Calculated properties

Formula & Symmetry & System & Functional & Remark & Result & measured \\
\hline
ordered In0.2Ga0.6Al0.2As0.4Sb0.6 & Cm, monoclinic & - & hybrid DFT (HSE06) & - & computed smallest direct gap 0.809 eV & - \\
SrGeCl6 & Fm-3m, cubic & - & hybrid DFT (HSE06) & - & computed smallest direct gap 2.997 eV; shear modulus (Hill average) 8.47 GPa; Young's modulus (Hill average) 22.76 GPa; elastic constant C11 59.99 GPa; elastic constant C12 6.27 GPa; elastic constant C44 2.88 GPa & - \\
ordered Cd0.2Hg0.8Se0.6Te0.4 & Imm2, orthorhombic & - & B3PW91 & - & computed smallest direct gap 0.308 eV & - \\
rhombohedral perovskite LaAlO3 & - & biaxially strained by +1.6% in the (10-10) plane & DFT (LDA) & - & computed smallest direct gap 3.697 eV & unstrained LaAlO3 (perovskite, R-3c): band gap 5.6 eV \\
Ba2MgO3 & Immm & - & WC & - & computed smallest direct gap 2.049 eV & - \\
In3AlP4 & I-42m & -1.6% biaxial strain in the (100) plane & DFT-PBEsol & - & computed smallest direct gap 1.185 eV & In3AlP4 (alloy, P63mc): band gap 2.05 eV (nanostructure, 300 K, cathodoluminescence) \\
Th2NPO & P3m1, trigonal & - & DFT (r2SCAN) & - & computed smallest direct gap 1.759 eV & - \\
Lu4Te3SeS3 & C2, monoclinic & - & AK13 & - & computed smallest direct gap 1.915 eV & - \\
ordered MgS0.6Se0.2Te0.2 & Imm2, orthorhombic & - & r²SCAN0 & - & computed smallest direct gap 3.826 eV & - \\
CaAuF5 & P-1, triclinic & - & B3LYP & doubtful: it relaxed to a cell whose proportions differ from the given one's by over 8% & computed smallest direct gap 4.758 eV & - \\
BeHg3Te4 & P-43m & - & AM05 & - & computed smallest direct gap 0.159 eV & - \\
KInCl3 & R3, rhombohedral & biaxially strained by +1% in the (0001) plane & evGW0@r²SCAN & - & computed smallest direct gap 4.971 eV & - \\
Ba3S2Te & P-3m1, trigonal & using the Pb3S2Te cell parameters & DFT (r2SCAN) & - & computed smallest direct gap 1.629 eV & - \\
RbLi2YCl6 & R-3 & at 4 GPa & revM06 & - & computed smallest direct gap 8.626 eV & - \\
ordered Mg2Ta0.5Nb0.5N3 & Cm, monoclinic & - & MS2 & - & computed smallest direct gap 3.216 eV & - \\
ordered Hg0.25Zn0.75Se0.5Te0.5 & R3m, rhombohedral & uniaxially strained by +2% along [1-100], zero transverse strain & CAM-B3LYP+SOC & - & computed smallest direct gap 2.404 eV; energy relative to the unstrained cell 2.919 meV/atom; uniaxial stress, positive in tension 1.675 GPa & - \\
zinc-blende LiI & F-43m & - & hybrid DFT (HSE06) & - & computed smallest direct gap 5.408 eV & LiI (rock salt, Fm-3m): band gap 6.1 eV (mostly low-temperature values) \\
HfGeO4 & I41/a, tetragonal & +1.2% strain applied along the [100] axis & optB86b-vdW & - & computed smallest direct gap 4.406 eV & - \\
LaTaO4 & C2/c, monoclinic & - & B1WC & - & computed smallest direct gap 5.682 eV & - \\
half-Heusler TaIrSn & - & - & mBJ & - & computed smallest direct gap 1.719 eV & smallest direct gap 2.4 eV (powder, diffuse reflectance) \\
Ga5P4Sb & Imm2 & - & PBEsol+D3 & - & computed smallest direct gap 0.740 eV & - \\
3R-WS2 & - & sheared by +2.25% between the [11-20] and [0001] axes & r²SCAN+D3(BJ)+SOC & - & computed smallest direct gap 1.700 eV & unstrained WS2 (3R, R3m): smallest direct gap 2.06 eV (77 K, A exciton transition energy, exciton binding not added) \\
Ba2LaTaO6 & R-3, rhombohedral & biaxially strained by -1.2% in the (10-10) plane & DFT (r2SCAN) & - & computed smallest direct gap 4.269 eV & - \\
ordered In0.5Al0.5P0.5Sb0.5 & R3m, rhombohedral & using the GaAlPSb cell parameters & LAK & - & computed smallest direct gap 0.292 eV & - \\